First-principles data

Within r²SCAN, N4 Nb3 (Pbcn) is found to have a density ρ of 6.88 g/cm³, an energy relative to competing phases of 60 meV per atom, an atomization energy per atom of 6.65 eV per atom and a density of states at the Fermi energy of 0.44 per eV per atom.
Within r²SCAN, Co3Se4 (C2/c) is found to have a maximum local magnetic moment of 2.08 Bohr magnetons, a magnetic polarization J of 0.00 T, a magnitude of the spin polarisation P at the Fermi energy of 0.00 % and an energy gain of the FM state over the most stable alternative spin configuration of -24 meV per magnetic atom.
Within HSE06, B2 Ba3 Te6 (R3̄c) is found to have a calculated lowest direct bandgap of 2.46 eV.
Mn3WO6 (Pa-3) was studied in r²SCAN+U, where its maximum local magnetic moment equals 4.06 Bohr magnetons, its magnetic polarization J equals 0.00 T and its energy gain of the FM state over the most stable alternative spin configuration equals -47 meV per magnetic atom. When Mn3WO6 (Ni3TeO6-type, R3) is measured, the ordered moment is 4.4 μB (for Mn, 5 K, neutron powder diffraction).
Cu1 Ni1 W2 (P3̄) was studied in r²SCAN (remark: the magnetic order is undecided), where its total magnetic moment per atom equals 0.1 μB per atom.
Within r²SCAN+rVV10, BaInNb2N5 (Pna21) is found to have an E_f of -1.0 eV per atom.
Within r²SCAN, Hf1 O4 W1 (P1̄) (ISPIN = 1) is found to have a calculated lowest direct bandgap of 1.03 eV.
Bi1 O4 Tl1 (Fdd2) was studied in r²SCAN, where its bulk modulus K equals 117 GPa.
Ga1 N5 Zr3 (C2/m) was studied in r²SCAN, where its total magnetic moment per atom equals 0.0 μB per atom.
Ba1 O18 Ru3 Sr5 Ta1 Ti1 (R3) was studied in r²SCAN, where its density ρ equals 6.20 g/cm³ and its atomization energy per atom equals 5.81 eV per atom.
Within HSE06, Ba1 Mo3 O10 (P2₁/c) is found to have an E_f of -2.2 eV per atom.
Li2 Mn3 O6 Si1 (P31m) was studied in r²SCAN+U (remark: the magnetic order is undecided), where its total magnetic moment per atom equals 0.0 μB per atom.
Within r²SCAN, a (121)-oriented surface of La1 Zn2 (Imma) is found to have an E_surf of 0.9 J/m2.
Within r²SCAN, a (100)-oriented surface of O4 Pt1 S1 (P4₂/m) (remark: may be polar) is found to have an E_surf of 0.9 J/m2.
Within r²SCAN+rVV10, In2SnO2 (Pbcm) is found to have an E_f of -1.2 eV per atom.
Within r²SCAN+U+rVV10, Bi1 Cu1 Ni2 O6 (Pnma) is found to have an E_f of -0.9 eV per atom.